Computed values

| Formula | Symmetry | Method | Calculated VBM–CBM gap [eV] | expt. |
|---|---|---|---|---|
| Ca3CoMnO6 | C2/c | r2SCAN+U | 2.52 | Ca3CoMnO6 (R-3c): band gap = 1.73 eV (film, UV-visible absorption) |
| Ag2HgSiTe3Se | Cm | hybrid DFT (HSE06) | 0.93 | - |
| Bi8S3 | R-3m | r2SCAN+rVV10 | 0.00 | - |
| FeRh3 | P-6m2 | DFT (r2SCAN) | 0.00 | - |
| Li2Pt2H5 | Imma | r2SCANh | 0.00 | - |
| diopside (CaMgSi2O6) | C2/c | hybrid DFT (HSE06) | 7.03 | - |
| LiNO3 | R-3c | evGW0 | 7.93 | - |
| SiSe | Cmc2_1 | G0W0 with spin-orbit coupling | 1.37 | - |
| Ca2IrO5 | Pnma | r2SCAN+rVV10 | 0.66 | - |
| behoite (Be(OH)2) | - | DFT (r2SCAN) | 6.21 | - |
| RbPb2F5 | I4/mcm | hybrid DFT (HSE06) | 5.23 | - |
| Na4VO4 | P-1 | hybrid DFT (HSE06) | 2.19 | - |
| Hg2CdTeS2 | Cmc21 | r2SCAN+rVV10 | 0.32 | - |
| Sr2AsF | Pmmn | hybrid DFT (HSE06) | 1.31 | - |
| Li2SbS3 | P-1 | hybrid DFT (HSE06) | 2.60 | - |
| CaGe(BO3)2 | R-3 | hybrid DFT (HSE06) | 6.70 | - |
| MoRu3 | P-6m2 | DFT (r2SCAN) | 0.00 | - |
| In2SiS3 | P-1 | hybrid DFT (HSE06) | 2.18 | - |
| zinc blende BeTe | - | hybrid DFT (HSE06) | 2.67 | band gap = 2.8 eV (indirect) |
| ZrCuGa | P6_3/mmc | DFT (r2SCAN) | 0.00 | - |
| tetragonal BaMoO4 | - | hybrid DFT (HSE06) | 5.59 | band gap = 4.43 eV (Urbach fit of absorption edge) |
| Mg2(BO3)F | Pnma | hybrid DFT (HSE06) | 6.60 | - |
| PtIn | C2/m | DFT (r2SCAN) | 0.00 | - |
| MnPt5 | Cmmm | DFT (r2SCAN) | 0.00 | - |